NbSi4C3Ge2 (P3m1)
functional: GFN1-xTB (tight binding)
volume: 14.6 Å^3/atom

CdCl2-type manganese chloride
functional: rVV10
remark: not the ground state
bulk elastic modulus: 26 GPa
observed: bulk modulus = 17.8 GPa

Co2CuAl5 (Pm)
functional: DFT (PBE)
volume: 13.3 Å^3/atom

Ga₃AlP₃As (Amm2, #38), +2.4% [100] uniaxial strain
functional: PET-OMAD-S+D3(BJ) (machine-learned potential)
strain energy per atom: 3.880 meV atom⁻¹
uniaxial tensile stress (negative in compression): 2.559 GPa

wurtzite CdSe (P63mc), at 2 GPa
functional: PET-OMAD-S (machine-learned potential)
volume: 27.2 Å^3/atom
observed: CdSe (P63mc) at ambient pressure: volume = 28.05 Å³/atom (diffraction)

NiAs-type PtSn
functional: PET-OMAD-S (machine-learned potential)
heat of formation: -0.59 eV atom⁻¹
observed: formation enthalpy = -117 kJ/mol, or -0.607 eV per atom (give or take 0.022, at 298 K, by direct calorimetry)

WSi₃O₈ (C2, #5), +2% [001] uniaxial strain
functional: DFT (PBEsol)
lattice parameter along the a axis: 7.888 Å
b-axis lattice constant: 6.207 Å
length of lattice vector c: 8.143 Å
crystallographic density D_x: 3.300 g/cm3
mean nearest-neighbour (NN) spacing: 1.645 Å
min. W–1NN distance: 1.870 Å

zinc germanium nitride (ZnGeN₂) (Ima2, #46)
functional: MS2
DOS within ~0.2 eV of E_F: 0.086 states/eV per atom

Pt₇NiGe₄Si₄ (Pm, #6)
functional: DFT (PBE)
DOS within ~0.4 eV of E_F: 0.291 states/eV per atom

Sc4BN5 (C2/m)
functional: DFT (PBE)
mean B-site bond distance (CN = 6): 2.105 Å

tantalum carbide (TaC) (P6₃/mmc, #194), at 10 gigapascals
functional: DFT (PBE)
calculated band gap: 0.00 eV

MgAl (R-3m), -1% uniaxial strain along [1-100]
functional: DFT (PBEsol)
DOS within ~0.2 eV of E_F: 0.421 states/eV per atom
average Fermi velocity: 11.51 10⁵ m/s
strain energy per atom: 0.389 meV atom⁻¹
uniaxial tensile stress (negative in compression): -0.701 GPa